First-principles data

ZrTiC (R3m) | PBEsol (remark: without LO-TO splitting) | highest-frequency Γ mode without LO–TO splitting: 599 cm⁻¹
β-tin | GFN1-xTB (tight binding) (remark: without LO-TO splitting) | highest-frequency Γ mode without LO–TO splitting: 207 cm⁻¹ [experiment: highest zone-centre phonon = 126.6 cm⁻¹ (β-Sn, Γ5 mode, zero-pressure value of fit to pressure data, Raman spectroscopy)]
L12 scandium trialuminide | r2SCAN (remark: without LO-TO splitting) | highest-frequency Γ mode without LO–TO splitting: 345 cm⁻¹
AlB2-type HfB2 (P6/mmm), at 5 GPa | PET-MAD-S 1.6 (machine-learned potential) (remark: without LO-TO splitting) | highest-frequency Γ mode without LO–TO splitting: 800 cm⁻¹
tetragonal YScInN₃ (No. 107) | PBEsol (remark: without LO-TO splitting) | highest-frequency Γ mode without LO–TO splitting: 576 cm⁻¹
LiRuAl2 (Fm-3m) | PET-OMAD-S (machine-learned potential) (remark: without LO-TO splitting) | highest-frequency Γ mode without LO–TO splitting: 448 cm⁻¹
ScInN2 (P4/mmm), -1% biaxial strain in the (001) plane | PBEsol (remark: without LO-TO splitting) | highest-frequency Γ mode without LO–TO splitting: 495 cm⁻¹
Cu3Au-type NaPb₃ | r2SCAN (remark: without LO-TO splitting) | highest-frequency Γ mode without LO–TO splitting: 139 cm⁻¹
half-Heusler LiAlSi, under biaxial strain of -1% in the (110) plane | MACE-MPA-0 (machine-learned potential) (remark: without LO-TO splitting) | highest-frequency Γ mode without LO–TO splitting: 361 cm⁻¹
tetragonal InAlP₂ (No. 115) | PET-OMAD-S (machine-learned potential) (remark: without LO-TO splitting) | highest-frequency Γ mode without LO–TO splitting: 408 cm⁻¹
hcp silver, under biaxial strain of -0.5% in the (0001) plane | GFN1-xTB (tight binding) (remark: without LO-TO splitting) | highest-frequency Γ mode without LO–TO splitting: 161 cm⁻¹
hcp yttrium, +1.5% biaxial strain in (0001), no Poisson relaxation | PET-OMat-S (machine-learned potential) (remark: without LO-TO splitting) | highest-frequency Γ mode without LO–TO splitting: 143 cm⁻¹
tetragonal In₂GaP₂As (No. 119) | PBEsol (remark: without LO-TO splitting) | highest-frequency Γ mode without LO–TO splitting: 327 cm⁻¹
zinc-blende beryllium selenide | LDA (remark: without LO-TO splitting) | highest-frequency Γ mode without LO–TO splitting: 523 cm⁻¹ [experiment: BeSe (F-43m): highest zone-centre phonon = 501 cm⁻¹ (film, Raman scattering)]
trigonal MoSi₃C₄ (No. 156) | PBEsol (remark: without LO-TO splitting) | highest-frequency Γ mode without LO–TO splitting: 830 cm⁻¹
hcp Hf (P63/mmc), +1.5% shear strain between [0001] and [11-20] | r2SCAN (remark: without LO-TO splitting) | highest-frequency Γ mode without LO–TO splitting: 96 cm⁻¹
trigonal TaWSi (No. 156) | r2SCAN (remark: without LO-TO splitting) | highest-frequency Γ mode without LO–TO splitting: 426 cm⁻¹
hexagonal TiMoHfC (No. 186) | PBEsol (remark: without LO-TO splitting) | highest-frequency Γ mode without LO–TO splitting: 660 cm⁻¹
trigonal NiCuGa (No. 156) | PET-OMat-S (machine-learned potential) (remark: without LO-TO splitting) | highest-frequency Γ mode without LO–TO splitting: 247 cm⁻¹
diamond cubic Si (Fd-3m), at 2 GPa | PET-OMAD-S (machine-learned potential) (remark: without LO-TO splitting) | highest-frequency Γ mode without LO–TO splitting: 517 cm⁻¹ [experiment: Si (Fd-3m) at ambient pressure: highest zone-centre phonon = 520 cm⁻¹ (Raman scattering)]
zircon (ZrSiO₄), 20 GPa | PBEsol (remark: without LO-TO splitting) | highest-frequency Γ mode without LO–TO splitting: 1104 cm⁻¹ [experiment: ZrSiO4 (zircon, tetragonal, I41/amd) at ambient pressure: highest zone-centre phonon = 1008 cm⁻¹ (Raman spectroscopy)]
B1 zirconium nitride, under biaxial strain of -2.25% in the (001) plane | PBEsol (remark: without LO-TO splitting) | highest-frequency Γ mode without LO–TO splitting: 566 cm⁻¹
RuCoSi2 (P4/mmm) | PET-OMat-S (machine-learned potential) (remark: without LO-TO splitting) | highest-frequency Γ mode without LO–TO splitting: 454 cm⁻¹
tetragonal InAl₂As₃ (No. 119) | PBEsol (remark: without LO-TO splitting) | highest-frequency Γ mode without LO–TO splitting: 366 cm⁻¹
Al2NP (R3m) | PBE+D3(BJ) (remark: without LO-TO splitting) | highest-frequency Γ mode without LO–TO splitting: 646 cm⁻¹
tetragonal Ti₂NbC₂N (No. 107) | r2SCAN (remark: without LO-TO splitting) | highest-frequency Γ mode without LO–TO splitting: 656 cm⁻¹
hexagonal LiNbO₂ (lithium niobite) (No. 194), under biaxial strain of -1.5% in the (0001) plane | PBEsol (remark: without LO-TO splitting) | highest-frequency Γ mode without LO–TO splitting: 724 cm⁻¹
rock-salt TiN (Fm-3m), -2.4% uniaxial strain along [110] | GFN1-xTB (tight binding) (remark: without LO-TO splitting) | highest-frequency Γ mode without LO–TO splitting: 307 cm⁻¹
cubic CdAgSb (No. 216) | PBEsol (remark: without LO-TO splitting) | highest-frequency Γ mode without LO–TO splitting: 134 cm⁻¹
cubic LiInSi (No. 216) | PBEsol (remark: without LO-TO splitting) | highest-frequency Γ mode without LO–TO splitting: 293 cm⁻¹
tetragonal germanium dioxide, under biaxial strain of -3.6% in the (001) plane | rigid-ion Morse (force field) (remark: without LO-TO splitting) | highest-frequency Γ mode without LO–TO splitting: 1061 cm⁻¹ [experiment: unstrained GeO2 (rutile, P42/mnm): highest zone-centre phonon = 870 cm⁻¹ (single crystal, B2g, Raman)]
Zr2MoN (P63/mmc) | PET-MAD-S 1.6 (machine-learned potential) (remark: without LO-TO splitting) | highest-frequency Γ mode without LO–TO splitting: 470 cm⁻¹